r2SCAN+rVV10 run on copper aluminium disulphide [Pna2_1, orthorhombic] finished: cell volume per atom = 18 Å3/atom [measured: CuAlS2 (I-42d): volume = 18.57 Å³/atom (diffraction)]
RPBE run on YMg4Cu [Cmmm], (110) surface finished: ΔE_H (RPBE) = -0.17 eV
DFT-HSE06 run on BeWH4CO4 [F-43m, cubic] finished: computed smallest direct band-gap energy Eg,dir = 6.56 eV, computed band gap including spin-orbit coupling = 6.18 eV
DFT-r2SCAN run on Rb6Cu3MnTa2Se4S8 [Fddd] finished: enthalpy of formation = -1.1 eV/atom